Simulation summary

wurtzite CdS
functional: vdW-DF3-opt2
remark: without LO-TO splitting
top optical phonon: 290 cm-1
experimental value: CdS (F-43m): highest zone-centre phonon = 246 cm⁻¹ (film, 4.1 nm, 100 K, in situ resonant Raman)

CoP in Pnma
functional: RPBE
energy of formation: -0.52 eV/atom
experimental value: formation enthalpy = -125.5 kJ/mol (rhomb, 298 K)

MnP-type PdGe
functional: DFT-HSE06
volume: 16.0 Å³/atom
experimental value: volume = 15.75 Å³/atom (diffraction)

RbH3Se2O6 in P2_12_12_1
functional: HSE06+D3
energy of formation: -1.10 eV/atom

NiMn in P4/mmm
functional: r2SCAN+D3
energy of formation: -0.29 eV/atom

Rb2CuCl4 in Cmce
functional: revPBE+D3
spin moment of Cu: 0.53 μB

rock-salt CsF
functional: DFT (LDA)
elastic constant C33: 66.9 GPa
elastic constant C44: 7.1 GPa
elastic constant C66: 7.1 GPa
experimental value: C44 = 7.58 GPa (rocksalt)

Pb4FeSb6S14 in P21/c
functional: PBE+D3
remark: D3 may have made this false
lattice constant a: 3.967 Å
lattice constant b: 18.893 Å
lattice constant c: 15.597 Å
cell angle β: 92.14 degrees